Simulation summary

According to rev-vdW-DF2, a 2D sheet of Sn2PtSe6 [R-3, no. 148] (1 layer) (remark: doubtful: two programs disagree under rev-vdW-DF2) has a directionally averaged hole effective mass (harmonic mean) of 0.830 m_e.
At the GGA-PBEsol level, neutral nitrogen in an interstitial position in MnRhAsO [P4/nmm, no. 129] (32-atom cell) shows a N(E) within ~0.4 eV of E_F of 0.336 states/eV per atom, a spin polarization near the Fermi level of 12.37 %, a net spin magnetization integrated over the cell of 4.355 μ_B and a max. atomic spin moment m_s of 3.766 μ_B.
According to mBEEF, a copper atom occupying a chromium lattice site in La2Cr2C3 [C2/m, no. 12] (1 in 8) (remark: doubtful: it includes the strain energy of another functional's geometry) has a substitution energy of 0.79 eV.
Experimentally, ZnO2 (Pa-3) has a band gap of 4.5 eV (nanostructure, optical measurement). At the M08-HX level, cubic ZnO2 shows a computed largest E_g near the Fermi energy of 8.119 eV and a computed HOMO-LUMO gap of 8.119 eV.
At the BEEF-vdW level, a (11-20)-oriented surface of ordered Sr0.5Ca0.5ZnSi [P-3m1, no. 164] (8.4 Å film) shows an EA of 3.32 eV.
According to HSE, the (010) surface of Y2SSe2 [Immm] (8.4 Å film) has a specific surface energy of 0.44 J/m^2.
At the rev-vdW-DF2 level, ordered In0.5Ga0.125Al0.375N [Cm, no. 8] shows a computed largest E_g near the Fermi energy of 0.814 eV and a computed HOMO-LUMO gap of 0.814 eV.
According to r²SCAN, Ta3Ti2V2C7 [R-3m, no. 166] has a heat of formation of -0.79 eV per atom.